GW (G0W0@PBE) run on CsSr₂AsCl₂ (#187) finished: calculated band gap = 1.07 eV
PBEsol run on Cu₂CN₂ (#139), -1.5% biaxial strain in the (100) plane finished: calculated smallest direct gap = 1.317 eV
GFN1-xTB (tight binding) run on NbWS₄ (#8), -3% uniaxial strain along [010] finished: density of states within about 0.2 eV of the Fermi level = 0.639 states/eV per atom, energy relative to the unstrained cell = 6.819 meV/atom, uniaxial stress, positive in tension = -4.997 GPa
PBE run on half-Heusler TiNiSn (#216) finished: bulk modulus = 125 GPa; vs expt.: bulk modulus 124.9 GPa
r2SCAN run on BiRuFe₂O₆ (#146) (remark: doubtful: it includes the strain energy of another functional's geometry) finished: energy of formation = -1.32 eV/atom
PBE+D3(BJ) run on Ga₄Te₃S (#156), -3% biaxial strain in the (0001) plane finished: energy relative to the unstrained cell = 15.69 meV/atom, mean in-plane stress, positive in tension = -3.071 GPa
PBE run on GaAl₄Sb₅ (#160), -0.75% biaxial strain in the (0001) plane finished: lattice constant a = 4.373 Å, lattice constant c = 54.12 Å, density = 4.372 g/cm³, mean distance to the nearest neighbour = 2.684 Å, shortest distance from Al to its first shell of neighbours = 2.683 Å, longest distance from Al to its first shell of neighbours = 2.700 Å
LAK run on WMo (#65), +1.5% biaxial strain in the (010) plane finished: density of states within about 0.2 eV of the Fermi level = 0.446 states/eV per atom, mean Fermi velocity = 7.879 10⁵ m/s, mean in-plane stress, positive in tension = 6.578 GPa
PBE run on Ta₃Nb₃Si₄ (#38), -1.6% biaxial strain in the (001) plane finished: longest distance from Ta to its first shell of neighbours = 2.673 Å, strain normal to the (001) plane = 1.232 %
Stillinger-Weber (force field) run on Cd₄SSeTe₂ (#6), at 4 GPa (remark: without LO-TO splitting) finished: top optical phonon = 361 cm-1
PBEsol run on SnSb₂Te₄, 2D sheet, +6% uniaxial strain in its plane, at right angles to a shortest lattice vector finished: mean distance to the nearest neighbour = 3.046 Å, height between the outermost atoms = 10.76 Å, shortest distance from Te to its first shell of neighbours = 2.983 Å, longest distance from Te to its first shell of neighbours = 3.185 Å, transverse strain in the plane = -1.233 %
PBEsol run on In₂GaAl₂P₅ (#160) finished: mean electron mass = 0.13 m_e
LDA run on PbTi₂SiO₈ (#156), at 4 GPa finished: mean electron mass = 0.76 m_e
HSEsol run on GeSi₁₅ (#38) finished: calculated band gap = 1.05 eV
PBEsol run on L10 PdNi (P4/mmm) finished: bulk modulus = 209 GPa
PBE run on MgCd₃S₂Te₂ (#156), on the lattice of MgZn3S2Te2 finished: mean distance to the nearest neighbour = 2.513 Å, mean distance from the Cd site to its 4 nearest neighbours = 2.611 Å